Computed values

| compound | symmetry | system | functional | remark | result | experiment |
|---|---|---|---|---|---|---|
| Ca2ZrTiO6 | P4/mmm | - | evGW0@PBEsol | - | threshold energy for strong absorption (10 per micrometer) 5.542 eV; reflectivity at 589 nm 11.51 %; refractive index at 589 nm 2.027; extinction coefficient at 589 nm 0.000; refractive index at 193 nm 2.928; extinction coefficient at 193 nm 0.895 | - |
| Cu5La | F-43m, cubic | - | PBEsol | - | volume per atom 15 Å^3/atom | - |
| SrPtSb2O6 | R3 | - | r2SCANh | - | computed bandgap 2.3 eV | - |
| CuNi5 | P-6m2, hexagonal | +0.75% equibiaxial strain in (0001) | LDA | - | volume per atom 10 Å^3/atom | - |
| MoSn2S2Se4 | P3m1, trigonal | - | r2SCAN+rVV10 | - | ρ 5.602 g cm⁻³; average nearest-neighbor distance ⟨d_NN⟩ 2.635 Å; cell parameter a 3.563 Å; lattice parameter c 19.23 Å; mean bond length between the Sn site and its 6 nearest neighbours 2.697 Å | - |
| Al2ScLaO6 | P-3m1, trigonal | - | r²SCAN | - | threshold energy for strong absorption (10 per micrometer) 5.052 eV; reflectivity at 589 nm 11.27 %; refractive index at 589 nm 2.011; extinction coefficient at 589 nm 0.000; refractive index at 193 nm 2.238; extinction coefficient at 193 nm 0.545 | - |
| SrNiCuSi | P63mc | +0.8% uniaxial strain along [11-20] | r²SCAN | - | ⟨ε_⊥⟩ -0.213 % | - |
| Ta5WCo6 | Immm | on the lattice of Ta5WMo6 | r²SCAN | - | net magnetization 1.0 Bohr magnetons per atom | - |
| PtLa | P6_3/mmc, hexagonal | - | PBEsol | - | density of states within about 0.2 eV of the Fermi energy 0.560 states/eV per atom; Fermi velocity averaged over the Fermi surface 5.896 10⁵ m/s; G_H 24.65 GPa; isotropic Young's modulus in the Voigt–Reuss–Hill (VRH) scheme 67.93 GPa; elastic modulus C11 124.7 GPa; elastic modulus C12 88.07 GPa | - |
| awaruite (FeNi3) | - | +1.5% equibiaxial strain in (111) | HSE06 | - | volume per atom 12 Å^3/atom | unstrained FeNi3 (Pm-3m): volume 11.14 Å³/atom (diffraction) |
| Ca2RbCsSb2 | P4mm, tetragonal | - | HSE06 | - | volume per atom 43 Å^3/atom | - |
| Pb2Si3C2Ge3 | R3m, rhombohedral | - | MS2 | doubtful: it includes the strain energy of another functional's geometry | ΔH_f 0.6 eV per atom | - |
| PdTe5 | C2/m, monoclinic | +1% equibiaxial strain in (001) | PBEsol+SOC | - | computed bandgap 0.0 eV | - |
| ScCdMgN | R3m, rhombohedral | - | PBEsol | - | density of states within about 0.4 eV of the Fermi energy 0.581 states/eV per atom; G_H 28.98 GPa; isotropic Young's modulus in the Voigt–Reuss–Hill (VRH) scheme 76.72 GPa; maximum zone-centre vibrational frequency of the computational cell 537.7 cm^-1; ΔE vs. P2/m order -176.6 meV/atom; Poisson's ratio (Voigt–Reuss–Hill average) 0.324 | - |
| Cd3Zn2SSe4 | Imm2, orthorhombic | - | PBEsol | without LO-TO splitting | top zone-centre optical mode 286 cm^-1 | - |
| HgSe | I-43m, cubic | - | r²SCAN | doubtful: two programs disagree under PBEsol | extinction coefficient at 589 nm 0.791 | - |
| Sn4C2TeSe | P-6m2 | - | r2SCAN+rVV10 | - | ΔH_f 0.6 eV per atom | - |
| Co2FeTi2 | Immm, orthorhombic | under uniaxial strain of +2% in the [001] direction, other dimensions fixed | PBEsol | doubtful | E_strained − E_unstrained 3.258 meV/atom | - |
| NiCo6Ge | P-6m2 | +1.5% biaxial strain in the (0001) plane, other dimensions held | r²SCAN | - | density of states within about 0.2 eV of the Fermi energy 0.790 states/eV per atom; spin polarisation of the electronic states near the Fermi level -60.73 %; largest local magnetic moment (spin contribution) 1.849 μB; E_strained − E_unstrained 7.166 meV/atom; direction-averaged in-plane stress σ_ip (positive for tension) 6.830 GPa | - |
| MnCo2La6 | P-31m, trigonal | - | r²SCAN | - | G_H 6.34 GPa; isotropic Young's modulus in the Voigt–Reuss–Hill (VRH) scheme 17.56 GPa; elastic modulus C11 49.49 GPa; elastic modulus C12 29.27 GPa; elastic modulus C13 15.48 GPa; elastic modulus C33 26.91 GPa | - |
| In2CoNi2 | P3m1, trigonal | - | PBEsol | - | density of states within about 0.2 eV of the Fermi energy 1.158 states/eV per atom; spin polarisation of the electronic states near the Fermi level -55.37 %; largest local magnetic moment (spin contribution) 1.241 μB | - |
| tetragonal Ru2Si3 | - | - | r²SCAN | - | volume per atom 14 Å^3/atom | volume 13.47 Å³/atom (diffraction) |
| IrLu5LaSe2 | Amm2, orthorhombic | - | r²SCAN | - | volume per atom 24 Å^3/atom | - |
| VSc2AsO8 | Amm2, orthorhombic | +1.5% equibiaxial strain in (001) | GW (G0W0 from PBEsol) | - | computed lowest direct band-gap energy E_dir 5.646 eV; optical transition energy (median) 10.09 eV | - |